DFT results

Within SevenNet-l3i5 (machine-learned potential), monoclinic BaBiO3 in C2/m, #12 (biaxial ε_∥ = +2%, (001) plane) is found to have a V/N of 17.6 Å³/atom. As measured, unstrained BaBiO3 (C2/m) has a volume of 16.51 Å³/atom (diffraction).
AgCl6InRb2 double perovskite in Fm-3m, #225 was studied in r2SCAN+D3(BJ), where its minimum optical phonon frequency ω_min at the Γ point (imaginary modes negative) equals -44.25 cm-1, its mean electronic dielectric constant ε_∞ equals 3.302, its long-wavelength index of refraction (isotropic average) equals 1.817 and its birefringence Δn (n_e − n_o) equals 0.000.
Within DFT (PBEsol), CuInTe2 in I-42d (remark: doubtful: the gap is so narrow that the bands may be crossed or inverted) is found to have a theoretical band-gap energy of 0.04 eV. Measurements on it find a band gap of 0.95 eV (chalcopyrite, 298 K).
Within BEEF-vdW, Cd3S3TeZn in P3m1, #156 (biaxial ε_∥ = +3%, (0001) plane) (remark: without LO-TO splitting) is found to have a top zone-centre optical mode of 295 cm-1.
Within DFT-LDA, CaSe2Y in P4/mmm, #123 is found to have a formation energy of -2.01 eV per atom.
Within optB88-vdW, Mo3Ta in P2/m, #10 is found to have a N(E) within ~0.2 eV of E_F of 0.479 states/eV per atom and a mean Fermi speed of 7.072 10⁵ m/s.
Within vdW-DF2, Ga2SSe in P3m1, #156 is found to have a V/N of 26.1 Å³/atom.
Pd4AgAl5 in P4/mmm was studied in DFT (PBEsol), where its formation energy equals -0.74 eV per atom.
Within HSE06 hybrid DFT, Pd2InGaSn2 in P-4m2 is found to have a V/N of 21.1 Å³/atom.
GaYZn2 in Amm2, #38 was studied in r2SCAN meta-GGA, where its unit cell dimension a equals 6.505 Å, its b-axis lattice constant equals 4.395 Å, its unit-cell parameter c equals 10.18 Å, its density equals 6.606 g/cm^3 and its mean nearest-neighbour (NN) spacing equals 2.664 Å.
Within DFT (PBEsol), BaO2Sc2 in I4/mmm, #139 is found to have a single-crystal elastic constant C33 of 45.71 GPa, a single-crystal elastic constant C44 of 10.15 GPa, an orientationally averaged unscreened plasma frequency of 1.724 eV, an in-plane Drude plasma frequency of 1.612 eV, a Drude ħω_p (c-axis component) of 1.928 eV and an orientation-averaged ρλ product of 42.70 10⁻¹⁶ Ω m².
Within HSE06 hybrid DFT, Br2FrK in R-3m, #166 is found to have a theoretical direct band gap of 5.073 eV.